[MACE-MPA-0 (machine-learned potential)] Li2H2SeO5 in P2_1, monoclinic: E_form = -1.5 eV atom⁻¹ [measured: formation enthalpy -1420 kJ/mol (single crystal, 298.15 K, solution calorimetry)]
[MACE-MPA-0 (machine-learned potential)] D019 Co3Mo in P6_3/mmc, hexagonal: E_form = 0.0 eV atom⁻¹ [measured: formation enthalpy -21.2 kJ/mol (298 K, solid-electrolyte emf data)]
[PBEsol+D3(BJ)] LiRbO in Pnma, orthorhombic (remark: doubtful: it includes the strain energy of another functional's geometry): E_form = -1.5 eV atom⁻¹
[PBE] Nb2CaSr5O8 in I4/mmm, tetragonal (remark: doubtful: it includes the strain energy of another functional's geometry): E_form = -2.1 eV atom⁻¹